Calculated properties

LaYAl2O6 (Imm2, orthorhombic) by HSE06@PBE → calculated minimum vertical band gap 6.127 eV
Ca3CTe (Pm-3m) by PET-MAD-S 1.6 (machine-learned potential) → B0 53 GPa
Cd2Zn6SeS5Te2 (Cmm2, orthorhombic), +1% (001) biaxial strain by HSE06@PBE → calculated minimum vertical band gap 1.712 eV
Ce2SnO6 (P-3m1, trigonal) by PBEsol → calculated minimum vertical band gap 1.675 eV
Zn2NCl (P3m1), +1% biaxial strain in the (0001) plane by PBE+D3(BJ) → lattice parameter along the a axis 3.478 angstrom, lattice parameter c 6.435 angstrom, mass density 4.439 g cm⁻³, mean nearest-neighbor separation 2.061 angstrom, minimum first-shell coordination distance d_min of Cl 2.451 angstrom, first-shell Cl bond distance (max.) 2.451 angstrom
SnPtS2Se2 (P2/m, monoclinic) by HSE06 → calculated electronic band gap 0.8 eV
MnFe2Pt4Ni5 (Pmmm, orthorhombic), uniaxial strain ε = +1% along [100] by PBEsol → lattice parameter along the a axis 3.677 angstrom, b 3.691 angstrom, lattice parameter c 11.03 angstrom, mass density 13.77 g cm⁻³, mean nearest-neighbor separation 2.558 angstrom, minimum first-shell coordination distance d_min of Mn 2.588 angstrom
PtSn4 (Ccce, orthorhombic), +3% [001] uniaxial strain, lateral dimensions fixed by PBEsol → calculated electronic band gap 0.0 eV [measured: unstrained PtSn4 (orthorhombic PtSn4 type, Ccce): band gap 0 eV (metallic, no gap)]